Task: estimate the DFT (r2SCAN) result for B4 Rh2 Ta1 [Immm, No. 71].
Answer: lowest Γ-point phonon frequency excluding acoustic modes (imaginary reported as negative) 110.4 cm-1

Task: estimate the DFT (r2SCAN) result for Mo1 Ni1 Pt2 [P4/mmm, No. 123].
Answer: lowest Γ-point phonon frequency excluding acoustic modes (imaginary reported as negative) 90.40 cm-1

Task: estimate the MACE-MPA-0 (machine-learned potential) result for Ag1 Ba1 Bi1 Mg1 [F-43m, No. 216].
Answer: lowest Γ-point phonon frequency excluding acoustic modes (imaginary reported as negative) 62.16 cm-1

Q: What does DFT (PBEsol) give for Ag1 Au2 In1 Pd1 [P3m1, No. 156]?
A: The lowest Γ-point phonon frequency excluding acoustic modes (imaginary reported as negative) is 67.64 cm-1.

Task: estimate the DFT (PBEsol) result for Ge1 Lu2 Pd2 [Immm, No. 71].
Answer: lowest Γ-point phonon frequency excluding acoustic modes (imaginary reported as negative) 70.62 cm-1

Task: estimate the DFT (PBEsol) result for Co1 Ni2 Zn3 [P4/mmm, No. 123].
Answer: lowest Γ-point phonon frequency excluding acoustic modes (imaginary reported as negative) 135.7 cm-1

Task: estimate the MACE-MPA-0 (machine-learned potential) result for C4 Eu3 Fe4 La1 [I4mm, No. 107] (remark: doubtful: it relaxed to a cell whose proportions differ from the given one's by over 8%).
Answer: lowest Γ-point phonon frequency excluding acoustic modes (imaginary reported as negative) 55.65 cm-1

Task: estimate the DFT (r2SCAN) result for Al1 Ni1 Ru1 Sc1 [F-43m, No. 216].
Answer: lowest Γ-point phonon frequency excluding acoustic modes (imaginary reported as negative) 199.2 cm-1

Task: estimate the DFT (r2SCAN) result for Ba2 H6 Ru1 [Fm-3m, No. 225].
Answer: lowest Γ-point phonon frequency excluding acoustic modes (imaginary reported as negative) 100.3 cm-1

Task: estimate the PET-OMat-S (machine-learned potential) result for As2 Be1 Sr2 [Cmc21, No. 36] (lattice parameters set to Sr2BeP2 values).
Answer: lowest Γ-point phonon frequency excluding acoustic modes (imaginary reported as negative) 60.79 cm-1

Task: estimate the DFT (r2SCAN) result for Ag2 F6 Zr1 [P-31m, No. 162].
Answer: lowest Γ-point phonon frequency excluding acoustic modes (imaginary reported as negative) 25.80 cm-1, mean electronic dielectric constant ε∞ 2.630, static refractive index n(0) averaged over directions 1.622 and double refraction (ne − no) -0.001

Task: estimate the DFT (r2SCAN) result for ordered Ga0.2Al0.8P0.2As0.8 [Imm2, No. 44] (at 6 gigapascals).
Answer: lowest Γ-point phonon frequency excluding acoustic modes (imaginary reported as negative) 76.66 cm-1, mean electronic dielectric constant ε∞ 8.295 and static refractive index n(0) averaged over directions 2.880

Task: estimate the DFT (PBEsol) result for C1 Hf1 Sb1 Ti1 [P-6m2, No. 187].
Answer: lowest Γ-point phonon frequency excluding acoustic modes (imaginary reported as negative) 69.25 cm-1, phonon-induced electrical resistivity parallel to the basal plane at 300 K 19.61 μΩ·cm, phonon-limited resistivity along the c axis at 300 K 42.14 μΩ·cm, λe-ph 0.528 and electronic MFP λe (T = 300 K) 5.098 nm

Task: estimate the DFT (PBEsol) result for GaAlN2 [R3m] (-1% biaxial strain in the (10-10) plane).
Answer: lowest Γ-point phonon frequency excluding acoustic modes (imaginary reported as negative) 111.1 cm-1, mean electronic dielectric constant ε∞ 5.182 and static refractive index n(0) averaged over directions 2.276
Experiment gives Al0.5Ga0.5N (alloy, P63mc) an electronic permittivity of 4.4 (film, in the basal plane, infrared ellipsometry).

Task: estimate the rVV10 result for Ag1 F4 Rh1 [Cmmm, No. 65].
Answer: lowest Γ-point phonon frequency excluding acoustic modes (imaginary reported as negative) -38.79 cm-1

Q: What does PET-OMat-S (machine-learned potential) give for Au2 Ni1 Zn1 [P4mm, No. 99]?
A: The lowest Γ-point phonon frequency excluding acoustic modes (imaginary reported as negative) is 63.50 cm-1.